ScAlBN3 (P3m1) by rev-vdW-DF2 => density 3.607 g/cm³, mean distance to the nearest neighbour 1.805 Å, lattice constant a 2.963 Å, lattice constant c 15.11 Å, mean distance from the Sc site to its 3 nearest neighbours 2.004 Å
OP2Te2 (P4/nmm) by DFT (PBE) => density 5.254 g/cm³, mean distance to the nearest neighbour 2.401 Å, lattice constant a 3.758 Å, lattice constant c 14.91 Å, mean distance from the P site to its first shell of neighbours 2.440 Å
CTiW (R3m) by DFT (PBEsol) => density 10.85 g/cm³, mean distance to the nearest neighbour 2.093 Å, lattice constant a 3.000 Å, lattice constant c 14.36 Å, mean distance from the Ti site to its 3 nearest neighbours 2.089 Å
FH4P (P63mc) by DFT (PBEsol) => density 0.676 g/cm³, mean distance to the nearest neighbour 1.280 Å, lattice constant a 5.745 Å, lattice constant c 9.287 Å, mean distance from the P site to its 4 nearest neighbours 1.575 Å
KBiO2 (R-3m) by DFT (PBE) => density 6.491 g/cm³, mean distance to the nearest neighbour 2.542 Å, lattice constant a 3.621 Å, lattice constant c 18.93 Å, mean distance from the K site to its 6 nearest neighbours 2.803 Å
CuNiRu (I4mm) by DFT (PBEsol) => density 10.46 g/cm³, mean distance to the nearest neighbour 2.511 Å, lattice constant a 2.554 Å, mean distance from the Cu site to its 12 nearest neighbours 2.575 Å
B1 cadmium(II) sulfide by DFT (PBE) => density 5.803 g/cm³, mean distance to the nearest neighbour 2.744 Å, lattice constant a 5.489 Å, mean distance from the S site to its 6 nearest neighbours 2.744 Å [experiment: a = 5.464 Å (powder); CdS (phase not stated): density = 4.82 g/cm³ (single crystal, hexagonal, class 6mm)]
Al3As4In (Pm) by DFT (PBE) => density 4.132 g/cm³, mean distance to the nearest neighbour 2.498 Å, lattice constant a 6.772 Å, lattice constant b 4.120 Å, lattice constant c 7.136 Å, β of the conventional cell 90.04 °
BiHgNSi (P3m1) by DFT (PBE) => density 7.891 g/cm³, mean distance to the nearest neighbour 2.140 Å, lattice constant a 4.034 Å, lattice constant c 6.745 Å, mean distance from the Bi site to its 4 nearest neighbours 2.782 Å
AuScZn2 (Fm-3m) by DFT (PBEsol) => density 9.825 g/cm³, mean distance to the nearest neighbour 2.735 Å, lattice constant a 6.316 Å, mean distance from the Sc site to its 8 nearest neighbours 2.735 Å
Cu2PdSn (Fm-3m) by DFT (PBEsol) => density 10.10 g/cm³, mean distance to the nearest neighbour 2.659 Å, lattice constant a 6.141 Å, mean distance from the Pd site to its 8 nearest neighbours 2.659 Å
AsPS6Sb2 (Cm) by PBE+D3(BJ) => density 3.699 g/cm³, mean distance to the nearest neighbour 2.338 Å, lattice constant a 6.684 Å, lattice constant b 11.70 Å, lattice constant c 6.691 Å, β of the conventional cell 111.7 °
MoO8Sr2W (I-4) by DFT (PBE) => density 5.340 g/cm³, mean distance to the nearest neighbour 1.927 Å, lattice constant a 5.468 Å, lattice constant c 12.13 Å, mean distance from the Sr site to its 8 nearest neighbours 2.627 Å
Co2Si (Fm-3m) by DFT (PBE) => density 6.614 g/cm³, mean distance to the nearest neighbour 2.283 Å, lattice constant a 5.273 Å, mean distance from the Co site to its 4 nearest neighbours 2.283 Å [experiment: Co2Si (Pnma): density = 7.28 g/cm³ (273 K)]
AlAsIn3Sb3 (Pmmm) by DFT (PBE) => density 6.357 g/cm³, mean distance to the nearest neighbour 2.872 Å, lattice constant a 4.052 Å, lattice constant b 5.885 Å, lattice constant c 8.891 Å, mean distance from the Sb site to its 6 nearest neighbours 3.031 Å
HgPb3Te4 (R3m) by DFT (PBE) => density 6.170 g/cm³, mean distance to the nearest neighbour 3.027 Å, lattice constant a 4.671 Å, lattice constant c 56.93 Å, mean distance from the Pb site to its 4 nearest neighbours 3.198 Å
HfSi2V (P21/m) by DFT (PBEsol) => density 7.968 g/cm³, mean distance to the nearest neighbour 2.484 Å, lattice constant a 5.015 Å, lattice constant b 3.675 Å, lattice constant c 6.467 Å, β of the conventional cell 92.68 °
ReS2Te2W (P3m1) by rVV10 => density 8.590 g/cm³, mean distance to the nearest neighbour 2.548 Å, lattice constant a 3.372 Å, lattice constant c 13.53 Å, mean distance from the Re site to its 6 nearest neighbours 2.608 Å
CuAl2-type CuIn2 (I4/mcm) by DFT (PBEsol) => density 8.467 g/cm³, mean distance to the nearest neighbour 2.751 Å, lattice constant a 6.580 Å, lattice constant c 5.312 Å, mean distance from the In site to its 15 nearest neighbours 3.202 Å
C5NbTa4 (R-3m) by DFT (PBEsol) => density 13.27 g/cm³, mean distance to the nearest neighbour 2.219 Å, lattice constant a 3.143 Å, lattice constant c 38.48 Å, mean distance from the Nb site to its 6 nearest neighbours 2.230 Å
niobium(IV) telluride (R3m) by rev-vdW-DF2 => density 7.276 g/cm³, mean distance to the nearest neighbour 2.803 Å, lattice constant a 3.666 Å, lattice constant c 20.48 Å, mean distance from the Nb site to its 6 nearest neighbours 2.804 Å [experiment: NbTe2 (hexagonal): density = 7.6 g/cm³ (298 K)]
CoPtNi (P3m1) by DFT (PBEsol) => density 14.08 g/cm³, mean distance to the nearest neighbour 2.484 Å, lattice constant a 2.622 Å, lattice constant c 6.194 Å, mean distance from the Pt site to its 12 nearest neighbours 2.629 Å
ScPtSn2 (P4/mmm) by DFT (PBEsol) => density 10.15 g/cm³, mean distance to the nearest neighbour 2.989 Å, lattice constant a 4.382 Å, lattice constant c 4.068 Å, mean distance from the Sc site to its 12 nearest neighbours 3.026 Å
B2C2MnNi3 (P-6m2) by DFT (LDA) => density 7.299 g/cm³, mean distance to the nearest neighbour 1.870 Å, lattice constant a 3.209 Å, lattice constant c 7.059 Å, mean distance from the Ni site to its 6 nearest neighbours 2.067 Å